Simulation summary

In experiments on ZrN (Fm-3m), the C44 is 138 GPa (295 K, neutron scattering).
Q: What does GGA-PBEsol give for rock salt ZrN?
A: The elastic constant C44 is 129.0 GPa.

Q: What does MACE-MPA-0 (machine-learned potential) give for GeSi9 (I-4m2)?
A: The elastic constant C44 is 64.27 GPa.